| crystal | symmetry | case | functional | remark | result | observed |
|---|---|---|---|---|---|---|
| MnFeAu$_{4}$Pd$_{3}$ | P$\bar{1}$, No. 2 | ordering with P$\bar{1}$ symmetry, 67% of pairs unlike | PBEsol+DMFT | - | largest long-lived d-shell local moment in the paramagnetic state 4.100 μB; maximum short-time (τ = 0) d-shell moment 4.175 μB | - |
| InSbSSe2 | P3m1 | -1% uniaxial strain along [11-20] | LDA | - | strain energy 0.610 meV per atom; uniaxial tensile stress (negative in compression) -0.748 GPa; directionally averaged hole effective mass (harmonic mean) 0.467 m_e | - |
| BaCaRh2O8 | C2 | - | HSE | - | largest local spin magnetic moment μ$_{spin}$ 0.609 μB | - |
| NbV$_{4}$Co$_{5}$ | P4/mmm, No. 123 | cell parameters taken from NbV$_{4}$Rh$_{5}$ | LDA | - | density of states within about 0.2 eV of the Fermi energy 1.419 states/eV per atom | - |
| Cu$_{4}$O$_{3}$ | I4$_{1}$/amd, No. 141 | uniaxially strained by +1.5% along [100], zero transverse strain | PBEsol+DMFT | - | largest long-lived d-shell local moment in the paramagnetic state 0.848 μB; maximum short-time (τ = 0) d-shell moment 0.948 μB | - |
| IrSF | P3m1, No. 156 | - | SCAN+rVV10 | - | theoretical energy band gap 1.56 eV | - |
| AgInSe$_{2}$ | Ama2, No. 40 | - | MACE-MPA-0 (machine-learned potential) | - | formation energy from the elements -0.40 eV atom⁻¹ | AgInSe2 (I-42d): formation enthalpy -241.8 kJ/mol |
| C$_{6}$H$_{2}$Ga$_{2}$Cl$_{2}$O$_{4}$ | P$\bar{1}$, No. 2 | - | BEEF-vdW | - | theoretical energy band gap 1.37 eV | - |
| Cu$_{6}$MoO$_{8}$ | Pm$\bar{3}$, No. 200 | uniaxially strained by -3.6% along [110], zero transverse strain | r²SCAN | - | avg. NN distance r$_{NN}$ 1.925 Å; minimum first-shell coordination distance d$_{min}$ of Mo 2.128 Å; longest Mo bond length in the first coordination shell 2.147 Å | - |
| Ag$_{3}$BiSe$_{4}$ | Pmn2$_{1}$, No. 31 | - | r²SCAN | - | density of states within about 0.4 eV of the Fermi energy 0.526 states/eV per atom; ΔE (vs. Pc phase) -19.15 meV per atom | - |
| YPd4Cu2Ga | R-3m | - | GGA-PBEsol | - | density of states within about 0.2 eV of the Fermi energy 0.446 states/eV per atom | - |
| Ti$_{4}$NbCo$_{5}$ | P4/mmm, No. 123 | - | GGA-PBEsol | doubtful | density of states within about 0.2 eV of the Fermi energy 1.145 states/eV per atom; spin polarization near the Fermi level 0.96 %; largest local spin magnetic moment μ$_{spin}$ 0.604 μB | - |
| CO$_{2}$ | P4$_{2}$/mnm, No. 136 | - | MVS | doubtful | directionally averaged hole effective mass (harmonic mean) 3.101 m_e | - |
| hexagonal Cr$_{2}$N | - | uniaxial strain ε = -2.4% along [0001] | PBEsol+DMFT | - | largest long-lived d-shell local moment in the paramagnetic state 0.483 μB; maximum short-time (τ = 0) d-shell moment 2.066 μB; effective mass enhancement 1.554 | - |
| Ga$_{2}$B$_{6}$N$_{5}$P$_{3}$ | P3m1, No. 156 | - | MACE-MPA-0 (machine-learned potential) | - | bulk modulus K 199 GPa | - |
| Ge-III | - | +1% (001) biaxial strain | HSE | - | theoretical min. direct gap 0.929 eV; directionally averaged hole effective mass (harmonic mean) 0.289 m_e | unstrained Ge (Fd-3m): hole mass 0.28 m_e (298 K) |
| K3MnO4 | I-42m | - | TM | doubtful: it includes the strain energy of another functional's geometry | formation energy from the elements -1.71 eV atom⁻¹ | - |
| Ti$_{2}$ZrMoSe$_{8}$ | C2/m, No. 12 | biaxially strained by +3% in the (100) plane, cell otherwise fixed | HSE | - | density of states within about 0.4 eV of the Fermi energy 0.190 states/eV per atom; spin polarization near the Fermi level 65.69 %; largest local spin magnetic moment μ$_{spin}$ 1.826 μB | - |
| Sc$_{2}$ZrNiCu$_{2}$Al$_{3}$ | Amm2, No. 38 | +1.5% (100) biaxial strain | GGA-PBEsol | doubtful | strain energy 1.254 meV per atom | - |
| ordered InAs$_{0.2}$Sb$_{0.8}$ | R3m, No. 160 | +4.5% (0001) biaxial strain | optB88-vdW | - | density of states within about 0.2 eV of the Fermi energy 0.105 states/eV per atom; strain energy 31.89 meV per atom; average of the two in-plane principal stresses (tension taken as positive) 2.953 GPa | - |
| C$_{18}$H$_{10}$F$_{3}$NO$_{6}$S$_{4}$ | P$\bar{1}$, No. 2 | at a pressure of 3 GPa | rVV10 | - | a-axis lattice constant 7.660 Å; cell length b 7.534 Å; unit-cell parameter c 16.03 Å; crystallographic density D$_{x}$ 2.058 g/cm³; avg. NN distance r$_{NN}$ 1.277 Å; minimum first-shell coordination distance d$_{min}$ of O 1.223 Å | C18H10F3NO6S4 (P-1): a = 7.893, b = 8.096, c = 16.569 Å (single crystal, 300 K, single-crystal X-ray diffraction, on the paper's own axes) |
| Fe$_{2}$Co$_{5}$Ni$_{3}$ | P3m1, No. 156 | - | PET-OMat-S (machine-learned potential) | - | elastic stiffness constant C$_{44}$ 54.83 GPa; Poisson's ratio (Voigt–Reuss–Hill average) 0.297; polycrystalline longitudinal sound velocity 5.286 km/s; speed of sound (shear waves, polycrystal) 2.841 km/s; Debye temperature Θ$_{D}$ from the average sound velocity 425.1 K | - |
| La$_{4}$Zn$_{3}$Cu | Pmm2, No. 25 | - | PET-OMat-S (machine-learned potential) | - | formation energy from the elements -0.24 eV atom⁻¹ | - |
| Sr$_{2}$LaTaO$_{6}$ | C2/m, No. 12 | -1% (001) biaxial strain | MACE-MPA-0 (machine-learned potential) | - | strain energy 1.622 meV per atom; average of the two in-plane principal stresses (tension taken as positive) -1.671 GPa | - |